DFT results

compound	space group	case	expt.	theory	remark	result
intermetallic AuCu	P-6m2	-	-	GGA-PBE	doubtful	density of states within about 0.4 eV of the Fermi level 0.310 states/eV per atom
PdSeS	P2₁/c	neutral Pd on the Se site, 24-atom supercell, elemental reference states	-	PET-OMat-S (machine-learned potential)	doubtful: it includes the strain energy of another functional's geometry	defect formation energy 1.32 eV
yttrium silver telluride YAgTe₂	P-42₁m	(100) surface plane, film thickness 3.5 Å	-	LDA	-	electron affinity 4.29 eV
Al₂AsBi (11-20)	P3m1	film thickness 10.7 Å	-	PBE+D3	-	calculated smallest direct gap 0.862 eV
Al2AsP	P-4m2	Ge substituting for Al, 1 in 16	-	PBE+D3(BJ)	doubtful: the moment doesn't fit the electron count, so bands are partly filled on this k-mesh	net spin moment of the cell 0.823 μB; largest spin moment on one atom 0.116 μB
ordered Hf₀.₅Ti₀.₅O₂	I4₁md	-	Hf0.5Ti0.5O2 (alloy, Pbcn): static permittivity 33 (293 K, dielectric measurement at 1 kHz)	GGA-PBEsol	-	static permittivity 141.4
A15 Mo₃Si	Pm-3n	neutral Si vacancy, 32-atom cell, Si-rich growth conditions	-	GGA-PBE	-	defect formation energy 3.41 eV
orthorhombic ZnSb (010)	Pbca	film thickness 7.8 Å	-	GGA-PBE	-	surface energy 0.33 J/m²
barium zirconium lead oxide Ba₂ZrPbO₆	I4/m	-	-	SevenNet-l3i5+D3(BJ) (machine-learned potential)	-	transverse speed of sound in a polycrystal 2.571 km/s; elastic Debye temperature 344.3 K
CaF2-type PtAl₂ (111)	-	film thickness 10.2 Å	-	PBEsol+SOC	-	work function 4.28 eV
GaAlP2	I-42d	neutral P-on-Ga antisite, 32-atom cell	-	r²SCAN	doubtful	net spin moment of the cell 0.206 μB; largest spin moment on one atom 0.028 μB
BaZrO2	R3m	-	-	MACE-MPA-0 (machine-learned potential)	-	lowest optical phonon at the zone centre (negative if imaginary) 65.65 cm⁻¹
intermetallic GaAl₂	C2/m	-	-	GGA-PBEsol	-	density of states within about 0.2 eV of the Fermi level 0.388 states/eV per atom
antifluorite Li₂O (111)	-	film thickness 7.9 Å	-	HSE06@PBE	-	calculated smallest direct gap 4.297 eV
MgCdTe2	R3m	(11-20) surface, 9.2 Å film	-	HSE	-	ionization potential 6.08 eV
hafnium cobalt germanide Hf₄Co₇Ge₆	Im-3m	neutral Hf on the Co site (6-fold site), 34-atom supercell, elemental reference states	-	GGA-PBEsol	doubtful	defect formation energy 1.57 eV
Au2Ag7Sn3	Amm2	-	-	GGA-PBE	doubtful: it includes the strain energy of another functional's geometry	energy of formation 0.07 eV per atom
tantalum niobium vanadium oxide Ta₂NbVO₁₀	Pm	-	-	revPBE	doubtful	mean electron mass 1.73 electron masses
CuAl3	P-3m1	neutral Al vacancy (next to 9 Al and 3 Cu), 36-atom cell	-	GGA-PBEsol	-	density of states within about 0.4 eV of the Fermi level 0.365 states/eV per atom
W₂MoS₅Se	Cm	-	-	PBE+D3(BJ)	-	energy of formation -0.91 eV per atom
LaLuTaAsO₈	Cm	-	-	GGA-PBEsol	-	energy of formation -2.76 eV per atom
ZrMoP	P-62m	(10-10) surface, 11.9 Å film	-	GGA-PBEsol	-	mean distance to the nearest neighbour 2.548 Å; distance between the film's outermost nuclei 10.46 Å; shortest distance between two atoms 2.412 Å
indium aluminum oxide InAlO₃	Cc	-	-	GGA-PBEsol	-	energy of formation -2.20 eV per atom
ordered In₀.₅Ga₀.₅S	R3m	two-dimensional crystal, N = 4 layers	-	HSE06@PBE	-	calculated smallest direct gap 1.546 eV
intermetallic Ir₇Pt	Cmmm	Ga substituting for Pt, on 1 of 4 sublattice sites	-	r²SCAN	-	lattice constant a 5.459 Å; lattice constant b 7.714 Å; lattice constant c 5.462 Å; mean distance from the doped site to its 12 nearest neighbours 2.718 Å; change in volume per atom -0.245 %
tetragonal WO₃	P4/ncc	-	WO3 (P21/c): formation enthalpy -200 kcal/mol	r²SCAN	-	energy of formation -2.31 eV per atom
Ti2S3Se	Cm	sheet, 2 layers	-	PBE+D3(BJ)	doubtful	ionization potential 6.07 eV
brucite (MgH₂O₂)	-	two-dimensional crystal, N = 2 layers	-	PBE+D3(BJ)	-	mean electron mass 0.79 electron masses
RuGeS (100)	Pmn2₁	film thickness 7.4 Å	-	r²SCAN	-	ionization potential 4.57 eV
Ru2Al3	-	(001) film, about 7 Å thick, with Co for the outermost Al	-	GGA-PBE	-	net moment 1.16 μB per atom
WMoS2Se2	P3m1	Bi substituting for S (next to 3 W), under +1.5% of biaxial strain in the (0001) plane, 1 in 8	-	GGA-PBE	doubtful: the moment doesn't fit the electron count, so bands are partly filled on this k-mesh	net spin moment of the cell 0.849 μB; largest spin moment on one atom 0.106 μB
breithauptite (NiSb)	P63/mmc	(10-10) surface, 10.3 Å film	-	LDA	-	density of states within about 0.2 eV of the Fermi level 0.637 states/eV per atom